At the PET-MAD-S 1.6 (machine-learned potential) level, Zn2Ga2Sr (Imm2) shows a softest optical mode frequency at q = 0 (negative if unstable) of 63.24 1/cm.
At the PBE+D3(BJ) level, InS (P63/mmc) shows a softest optical mode frequency at q = 0 (negative if unstable) of 20.85 1/cm.
At the PET-OMAD-S+D3(BJ) (machine-learned potential) level, ordered Cd0.5Hg0.5Cl2 (C2/m) shows a softest optical mode frequency at q = 0 (negative if unstable) of 33.52 1/cm.
At the LDA level, Si-III (+3% biaxial strain in the (001) plane) shows a softest optical mode frequency at q = 0 (negative if unstable) of 162.1 1/cm.
According to GGA-PBEsol, SiGe (I-4m2) has a softest optical mode frequency at q = 0 (negative if unstable) of 104.5 1/cm.
According to PET-OMAD-S+D3(BJ) (machine-learned potential), Zn2MgS2Se (P3m1) has a softest optical mode frequency at q = 0 (negative if unstable) of 51.83 1/cm.
According to PBE+D3(BJ), In2Ga2AsBi3 (R3m) has a softest optical mode frequency at q = 0 (negative if unstable) of 25.04 1/cm.
According to PBE+D3(BJ), SbSeBr (Pnma) (on the lattice of SbSBr) has a softest optical mode frequency at q = 0 (negative if unstable) of 30.24 1/cm.
At the MACE-MPA-0 (machine-learned potential) level, Al2CuCo (P4mm) shows a softest optical mode frequency at q = 0 (negative if unstable) of 145.1 1/cm.
At the MACE-MPA-0 (machine-learned potential) level, Al2GaN2As (Imm2) shows a softest optical mode frequency at q = 0 (negative if unstable) of 125.7 1/cm.
At the GGA-PBEsol level, Pb3S2Se (P-3m1) (+1.5% uniaxial strain along [0001], other dimensions held) shows a softest optical mode frequency at q = 0 (negative if unstable) of 42.44 1/cm.
According to SevenNet-0 (machine-learned potential), Bi2O3 (R-3c) (on the lattice of Tl2O3) has a softest optical mode frequency at q = 0 (negative if unstable) of -47.36 1/cm.
At the Tersoff (force field) level, Ge3Si (P63mc) (+1.5% shear strain between [0001] and [1-100]) shows a softest optical mode frequency at q = 0 (negative if unstable) of 73.49 1/cm.
According to rev-vdW-DF2, HfSSe (C2/m) (at 1.5 GPa) has a softest optical mode frequency at q = 0 (negative if unstable) of 58.02 1/cm.
At the GGA-PBE level, Si2CGe (P3m1) shows a softest optical mode frequency at q = 0 (negative if unstable) of 102.8 1/cm.
At the PET-OMat-S (machine-learned potential) level, ordered Ga0.2Sc0.8N (I4/m) shows a softest optical mode frequency at q = 0 (negative if unstable) of 60.50 1/cm.
At the GGA-PBEsol level, GaLaSrO4 (I4mm) shows a softest optical mode frequency at q = 0 (negative if unstable) of 91.49 1/cm, an average ε∞ of 4.524, a long-wavelength index of refraction (isotropic average) of 2.127 and a refractive index difference ne − no of 0.048. When GaLaSrO4 (tetragonal K2NiF4 type, I4/mmm) is measured, the electronic permittivity is 4.05 (single crystal, along c, 10 K, far-infrared reflectance). When GaLaSrO4 (alloy, I4/mmm) is measured, the refractive index is 2.0189 (in the basal plane, ellipsometry at 488 nm).
At the PET-MAD-S 1.6 (machine-learned potential) level, Nb6TaN7 (R-3m) shows a softest optical mode frequency at q = 0 (negative if unstable) of -65.23 1/cm.
At the GGA-PBE level, GaIn2AsSb2 (P3m1) (at 6 GPa) shows a softest optical mode frequency at q = 0 (negative if unstable) of 23.03 1/cm.
According to PET-MAD-S 1.6 (machine-learned potential), InTlN2 (P3m1) has a softest optical mode frequency at q = 0 (negative if unstable) of 42.44 1/cm.
At the PET-OMAD-S (machine-learned potential) level, W6Al (Fmmm) shows a softest optical mode frequency at q = 0 (negative if unstable) of -49.62 1/cm.
According to MACE-MPA-0 (machine-learned potential), CuCoGeSi (Pm) has a softest optical mode frequency at q = 0 (negative if unstable) of 102.3 1/cm.
At the MACE-MPA-0 (machine-learned potential) level, ordered NiGe0.5Si0.5 (Pmm2) (remark: doubtful) shows a softest optical mode frequency at q = 0 (negative if unstable) of 61.70 1/cm.
According to revPBE, Cd2HgSe3 (I-4m2) has a softest optical mode frequency at q = 0 (negative if unstable) of 24.12 1/cm.